First-principles data

formula, symmetry, functional, volume [Å³ per atom], experimental value
GaB2N2P, P3m1, SCAN, 9.7, -
Ge₄SiC₃, No. 156, GFN1-xTB (tight binding), 15.5, -
InAlS3, R-3, PET-OMAD-S (machine-learned potential), 19.4, -
Ti₃La₂Na₂O₁₀, No. 139, SevenNet-l3i5+D3(BJ) (machine-learned potential), 12.4, volume = 12.36 Å³/atom (diffraction)